Compound & Symmetry & System & Theory & Remark & Result & measured \\
\hline
LiNbO3-type zinc metastannate & R3c & - & DFT-HSE06 & doubtful: it includes the strain energy of another functional's geometry & formation energy -1.58 eV per atom & - \\
Nb2Tl & I4/mmm & - & DFT-HSE06 & - & average DOS within approximately ±0.2 eV of the Fermi level 0.486 states/eV per atom; Fermi velocity averaged over the Fermi surface 5.413 10⁵ m/s; shear modulus (VRH average) 80.76 GPa; modulus of elasticity (Hill average) 204.3 GPa; second-order elastic constant C11 234.5 GPa; second-order elastic constant C12 136.4 GPa & - \\
Cu₂AuZn₅ & I4/mmm & on the lattice of Pd5AuCu2 & DFT-r2SCAN & doubtful & resistivity ρ at 300 K 7.1 μΩ·cm & - \\
Ga₂In₂NAs₃ & Cm & - & PET-OMAD-S (machine-learned potential) & - & volume per atom 21.8 Å3/atom & - \\
AlCr₂B & P6₃/mmc & - & DFT (LDA) & - & formation energy -0.13 eV per atom & - \\
ZnPSe₃ & R3̄ & - & r²SCAN+D3(BJ) & - & formation energy -0.38 eV per atom & - \\
Sr₅SSe₄ & I4/mmm & - & AK13 & doubtful & effective mass of electrons 0.52 mₑ & - \\
zinc-blende ZnS & F4̄3m & +2.25% shear strain between [110] and [001] & DFT-r2SCAN & - & minimum optical phonon frequency ω_min at the Γ point (imaginary modes negative) 270.7 cm-1; mean high-frequency relative permittivity 5.434; directionally averaged long-wavelength refractive index 2.331 & unstrained ZnS (F-43m): refractive index = 2.37 (at 589 nm); unstrained ZnS (zincblende, F-43m): electronic permittivity = 5 \\
γ2′-AuCd & - & on the lattice of ZrAu & HLE17 & - & theoretical band gap 0.00 eV & - \\
CdZn₃Se₄ & Amm2 & - & DFT-PBEsol & - & minimum optical phonon frequency ω_min at the Γ point (imaginary modes negative) 17.32 cm-1 & - \\
Cd₅La & P6/mmm & on the lattice of LaAg5 & r²SCAN+D3(BJ) & - & average DOS within approximately ±0.2 eV of the Fermi level 0.371 states/eV per atom & - \\
Ta5Ru & Cmmm & +4.5% uniaxial strain along [100] & BEEF-vdW & - & theoretical band gap 0.00 eV & - \\
RbKPdC2 & P3m1 & - & sX-LDA & - & theoretical band gap 2.49 eV & - \\
MgZn3Te4 & P3m1 & - & DFT-HSE06 & - & theoretical band gap 2.26 eV & MgZn3Te4 (alloy, F-43m): band gap = 2.4 eV (UV-vis-NIR transmittance) \\
GaAl₄P₃Se₃ & Pmm2 & - & DFT-PBEsol & - & bulk modulus 57 GPa & - \\
MgCdZn2Se2S2 & C2 & - & HISS & without LO-TO splitting & ω_max(Γ) 358 cm-1 & - \\